DFT results

We ran HSE06 on Sr3Li4P4 (space group Immm) and found that its calculated minimum direct energy gap is 0.93 eV and its calculated band gap including spin-orbit coupling is 0.80 eV. We ran HSE06 on 1T-hafnium diselenide and found that its calculated minimum direct energy gap is 2.26 eV. As measured, it has a smallest direct gap of 2.02 eV (1T, reflectivity). When ScSbO4 (space group Cmmm) is calculated with HSE06, the calculated minimum direct energy gap is 3.54 eV, the calculated band gap including spin-orbit coupling is 3.55 eV, the mass per unit volume is 5.41 g cm⁻³ and the ΔE vs. competing phases is -92 meV per atom. When TiSnO3 (space group I4/m) is calculated with HSE06, the calculated minimum direct energy gap is 2.57 eV, the calculated band gap including spin-orbit coupling is 2.56 eV, the mass per unit volume is 4.89 g cm⁻³ and the ΔE vs. competing phases is 63 meV per atom. As measured, TiSnO3 (R-3) has a band gap of 1.82 eV (powder, diffuse reflectance). We ran HSE06 on Bi2Ba5O2 (space group P4/mmm) and found that its calculated minimum direct energy gap is 0.72 eV and its calculated band gap including spin-orbit coupling is 0.17 eV. We ran HSE06 on ZnAlSbTe (space group P3m1) and found that its calculated minimum direct energy gap is 1.51 eV and its calculated band gap including spin-orbit coupling is 1.29 eV. When Sr3SnO4 (space group Pmn21) is calculated with HSE06, the calculated minimum direct energy gap is 3.35 eV. When AuCsSiS3 (space group C2/m) is calculated with HSE06, the calculated minimum direct energy gap is 3.20 eV and the calculated band gap including spin-orbit coupling is 2.78 eV.